Within r2SCAN, rhombohedral ordered In0.5Al1.5O3 [R3] is found to have a theoretical smallest direct gap of 4.518 eV. monoclinic Li2CO3 [C2/m] was studied in RPBE, where its theoretical smallest direct gap equals 4.641 eV. In experiments on Li2CO3 (C2/c), the optical gap is 7.5 eV (roughly, between 7.1 and 7.6 eV by the onset's assumed shape, at 295 K, by reflection electron energy loss spectroscopy). Within r2SCAN+rVV10, rhombohedral In3Ga3WO12 [R3] (-2% equibiaxial strain in (0001)) is found to have a theoretical smallest direct gap of 3.310 eV. Within SCAN, orthorhombic Cs2PbO3 [Cmcm] (+3% equibiaxial strain in (001)) is found to have a theoretical smallest direct gap of 1.868 eV. Within r2SCAN, cubic BaBrI [F-43m] (at 4 GPa) is found to have a theoretical smallest direct gap of 4.461 eV. When BaBrI (Pnma) at ambient pressure is measured, the optical gap is 5.3 eV (78 K). tetragonal ordered Cd0.5Hg0.5Te [P-4m2] (+2% axial strain in the [100] direction) was studied in HSE06, where its theoretical smallest direct gap equals 0.486 eV. Within PBEsol, monoclinic GeSi2N4 [Pm] (at 6 GPa) is found to have a theoretical smallest direct gap of 4.019 eV. Sc2AlBN4 [P3m1] (at 8 GPa) was studied in PBEsol, where its theoretical smallest direct gap equals 2.409 eV.